zinc-blende Si0.5Ge0.5 (space group F-43m) (biaxial ε∥ = +0.8%, (001) plane) was studied in GW (G0W0 from PBE), where its theoretical smallest direct gap equals 2.404 eV. Within GW (G0W0 from PBE), calcite-type ScBO3 (space group R-3c) is found to have a theoretical smallest direct gap of 7.048 eV. Within HSE06@PBE, Ga2AlPAs2 (space group Imm2) (uniaxial strain ∥ [001]: +1.2%) is found to have a theoretical smallest direct gap of 1.763 eV. Zr2O3Se (space group Pmm2) was studied in PBEsol, where its theoretical smallest direct gap equals 1.423 eV. CaSrTi2O6 (space group P4mm) was studied in PBE+U, where its theoretical smallest direct gap equals 2.927 eV. beta-SiC (biaxial ε∥ = +1.5%, (001) plane) was studied in HSE06@PBE, where its theoretical smallest direct gap equals 5.703 eV. In the lab, unstrained SiC (cubic, F-43m) shows a smallest direct gap of 6.0 eV (300 K). Within PBE, YScGaN3 (space group Imm2) (fixed YScInN3 cell) is found to have a theoretical smallest direct gap of 1.196 eV. Within HSE06@PBE, WN2 (space group P63/mmc) is found to have a theoretical smallest direct gap of 2.316 eV. Se2S (space group C2) was studied in HSE06@PBE, where its theoretical smallest direct gap equals 1.703 eV. Within HSE06@PBE, a two-dimensional crystal of ordered Sn0.5Ge0.5S (uniaxial ΔL/L0 = -1.5% along the in-plane direction orthogonal to a shortest lattice vector) is found to have a theoretical smallest direct gap of 1.981 eV. Within HSE06, KLiTa2O6 (space group R3) (biaxial ε∥ = +1.5%, (0001) plane) is found to have a theoretical smallest direct gap of 4.052 eV. ordered Ta0.5Nb0.5N (space group C2) was studied in r²SCAN, where its theoretical smallest direct gap equals 0.779 eV. BaAl2ZrO6 (space group P4/mmm) was studied in PBEsol, where its theoretical smallest direct gap equals 2.123 eV. Sn3S5Se (space group P3m1) was studied in HSE06@PBE, where its theoretical smallest direct gap equals 1.918 eV. Within HSE06@PBE, GaYN2 (space group P3m1) is found to have a theoretical smallest direct gap of 2.058 eV. Mn2P2S3Se3 (space group R3) was studied in SCAN, where its theoretical smallest direct gap equals 1.761 eV. A sheet of Bi3SbSe6 (+2% uniaxial strain in its plane, at right angles to a shortest lattice vector, other dimensions held) was studied in PBE0@PBE, where its theoretical smallest direct gap equals 2.059 eV. Within HSE06@PBE, K2PdCl4 (space group P4/mmm) (+1.5% biaxial strain in the (001) plane) is found to have a theoretical smallest direct gap of 3.093 eV. As measured, unstrained K2PdCl4 (P4/mmm) has an optical gap of 1.83 eV (single crystal, 8 K, optical absorption). PbIn2O4 (space group Ama2) (+2.25% shear strain between [001] and [010]) was studied in HSE06@PBE, where its theoretical smallest direct gap equals 3.647 eV. Within PBE, LaCuAsCl (space group R3m) (on the lattice of LaCuPCl) is found to have a theoretical smallest direct gap of 1.863 eV. Within PBE0@PBE, tetragonal K2SnBr6 (space group P4/mnc) is found to have a theoretical smallest direct gap of 3.327 eV. Within GW (G0W0 from LDA), C (space group Fd-3m) is found to have a theoretical smallest direct gap of 7.340 eV. Measurements on it find a smallest direct gap of 7.3 eV (diamond, 298 K). Within PBE, cubic perovskite GeTiO3 is found to have a theoretical smallest direct gap of 2.160 eV. Cd3SeTe2 (space group Imm2) (biaxial ε∥ = +0.75%, (010) plane) was studied in r2SCAN+rVV10, where its theoretical smallest direct gap equals 0.985 eV. ScLuAl2O6 (space group P21/c) (P = 6 GPa) was studied in r²SCAN, where its theoretical smallest direct gap equals 3.819 eV. Within HSEsol, a sheet of Bi2Se3 is found to have a theoretical smallest direct gap of 1.722 eV. Within LDA, Ba2TiPbO6 (space group P4/mmm) (P = 4 GPa) is found to have a theoretical smallest direct gap of 0.607 eV. cubic K2SiF6 (space group Fm-3m) was studied in LDA, where its theoretical smallest direct gap equals 6.841 eV. When it is measured, the optical gap is 9.6 eV (powder, 7.3 K, exciton peak in synchrotron VUV luminescence excitation spectrum). Within PBEsol, In2AlBP4 (space group Cm) is found to have a theoretical smallest direct gap of 0.195 eV. Zn2CdGa2GeO8 (space group Cm) (uniaxial strain ∥ [010]: -1%) was studied in HSE06@PBE, where its theoretical smallest direct gap equals 2.301 eV. Within PBEsol, Bi3SbSe3Te3 (space group Cm) (remark: doubtful: the gap is so narrow that the bands may be crossed or inverted) is found to have a theoretical smallest direct gap of 0.051 eV. Within SCAN, BaZrO3 (space group I4/m) is found to have a theoretical smallest direct gap of 3.818 eV. Measurements on BaZrO3 (cubic perovskite, Pm-3m) find a smallest direct gap of 5.3 eV (Γ-Γ).